[r2SCAN meta-GGA] BeAs2 in C2/c, No. 15, at 16 GPa: average volume per atom = 16.3 Å^3/atom
[r2SCAN meta-GGA] W3Co2Al3 in P-62m, +1.2% biaxial strain in the (11-20) plane: average volume per atom = 14.4 Å^3/atom
[SevenNet-l3i5 (machine-learned potential)] Ta3O8 in Pmma, No. 51, -1.5% uniaxial strain along [010]: average volume per atom = 13.7 Å^3/atom [measured: unstrained Ta3O8 (Pmma): volume 13.02 Å³/atom (diffraction)]
[SevenNet-0 (machine-learned potential)] Ag2MnGaSe4 in Fmm2: average volume per atom = 25.8 Å^3/atom